{"formula": "L21 AlCo₂Ti", "xc": "BEEF-vdW", "mean atomic volume [Å^3/atom]": 12.5}
{"formula": "CsGdHgSe3", "sg": "Cmcm", "experiment": "volume 30.58 Å³/atom (153 K, diffraction)", "xc": "BEEF-vdW", "mean atomic volume [Å^3/atom]": 34.2}
{"formula": "chalcopyrite zinc germanium diarsenide", "experiment": "volume 22.40 Å³/atom (diffraction)", "xc": "BEEF-vdW", "mean atomic volume [Å^3/atom]": 24.0}
{"formula": "monazite europium orthophosphate", "experiment": "volume 11.73 Å³/atom (diffraction)", "xc": "vdW-DF3-opt2", "mean atomic volume [Å^3/atom]": 12.0}
{"formula": "zinc monoarsenide", "sg": "Pbca", "experiment": "volume 19.46 Å³/atom (100 K, diffraction)", "xc": "vdW-DF-cx", "mean atomic volume [Å^3/atom]": 19.2}
{"formula": "Zn3In2S6", "sg": "P3m1", "experiment": "volume 22.29 Å³/atom (diffraction)", "xc": "BLYP", "mean atomic volume [Å^3/atom]": 23.8}
{"formula": "3R-CuLaO₂", "experiment": "volume 18.10 Å³/atom (diffraction)", "xc": "r²SCAN0", "mean atomic volume [Å^3/atom]": 18.0}
{"formula": "rhenium tetraboride", "sg": "P6₃/mmc", "xc": "rVV10", "mean atomic volume [Å^3/atom]": 8.2}
{"formula": "Y-123 (yttrium barium cuprate)", "experiment": "volume 13.25 Å³/atom (diffraction)", "xc": "BLYP", "mean atomic volume [Å^3/atom]": 14.3}
{"formula": "β-CdP2", "sg": "P43212", "experiment": "volume 23.04 Å³/atom (diffraction)", "xc": "r²SCAN+D3", "mean atomic volume [Å^3/atom]": 23.0}
{"formula": "GdPd", "sg": "Cmcm", "experiment": "volume 22.41 Å³/atom (diffraction)", "xc": "rVV10", "mean atomic volume [Å^3/atom]": 23.5}
{"formula": "CdCl2-type iron dichloride", "experiment": "volume 21.91 Å³/atom (diffraction)", "xc": "r²SCAN+D4", "mean atomic volume [Å^3/atom]": 21.4}
{"formula": "C40 chromium disilicide", "sg": "P6₂22", "experiment": "volume 12.02 Å³/atom (diffraction)", "xc": "PBE0", "mean atomic volume [Å^3/atom]": 11.4}
{"formula": "Li₂Mo₂O₁₁Se₂", "sg": "Pmn2₁", "xc": "MS2", "mean atomic volume [Å^3/atom]": 13.1}
{"formula": "pyrite-type NiSe2", "sg": "Pa-3", "experiment": "volume 17.67 Å³/atom (diffraction)", "xc": "PET-OMat (a learned potential that was trained on PBE), at its own relaxed structure and not DFT's", "mean atomic volume [Å^3/atom]": 17.5}
{"formula": "antiperovskite tetrairon mononitride", "experiment": "Fe4N (P-43m): volume 10.89 Å³/atom (diffraction)", "xc": "r²SCAN-L", "mean atomic volume [Å^3/atom]": 11.0}